DFT results

As measured, Ca3SiO (Imma) has a = 6.67, b = 9.43, c = 6.67 Å (powder X-ray diffraction, on the paper's own axes). Calculations on Ca<sub>3</sub>SiO (Imma) with HSE06 yield a cell length a of 6.645 Å, a length of lattice vector b of 9.400 Å, a length of lattice vector c of 6.667 Å, a crystal density of 2.621 g/cm3, a mean nearest-neighbor separation of 2.508 Å and a mean nearest-neighbour (NN) distance of silicon for a coordination number of 12 of 3.329 Å. With r²SCAN, we obtain for La<sub>2</sub>IrAg (P4/mmm) (remark: without LO-TO splitting) a top zone-centre optical mode of 147 cm-1. Calculations on BaScAgS<sub>2</sub>Se (Cmcm) (P = 1 GPa) with r2SCAN+D3(BJ)-ATM+SOC yield a volume per atom of 23.2 Å3/atom. With PET-OMAD-S (machine-learned potential), we obtain for NbMoCuAl<sub>3</sub> (R3m) a wavenumber of the lowest-lying optical phonon at the Brillouin zone centre (negative if imaginary) of 102.1 cm-1.